First-principles data

Crystal; Symmetry; Case; Theory; Remark; Result; observed
cubic AsB; -; -; PBEsol; -; average volume per atom 14 Å^3/atom; volume 13.63 Å³/atom (diffraction)
ordered Hf0.5Ti0.5N; R-3m; -; HSE06; -; density of electronic states g(E) within roughly 0.4 eV on either side of the Fermi level 0.316 states/eV per atom; -
GaGeRu2; Fm-3m; -; r²SCAN; -; average volume per atom 13 Å^3/atom; -
GaLiSSe; I212121; +0.75% biaxial strain in the (001) plane; r²SCAN; -; calculated smallest valence-to-conduction band gap at the same k-point 3.132 eV; -
Cd2Te3Zn; P3m1; -0.5% biaxial strain in the (0001) plane; AM05; -; "ΔE vs. the undeformed cell 0.399 meV/atom; avg. in-plane stress (+ = tension) -0.387 GPa"; -
Pb2SSnTe2; P3m1; +1.6% biaxial strain in the (0001) plane; LDA; doubtful: the gap is so narrow that the bands may be crossed or inverted; calculated smallest valence-to-conduction band gap at the same k-point 0.151 eV; -
MoNb4Ta; Cmmm; -; r²SCAN; -; "lattice parameter a 3.265 Å; cell parameter along the b axis 13.91 Å; cell parameter along the c axis 4.636 Å; D_calc 10.23 g/cm3; mean nearest-neighbour distance 2.792 Å; minimum distance from Nb to its nearest neighbors 2.767 Å"; -
Mg3Zn2Se5; I-4m2; -; vdW-DF-cx; -; E_f -1.0 eV atom⁻¹; -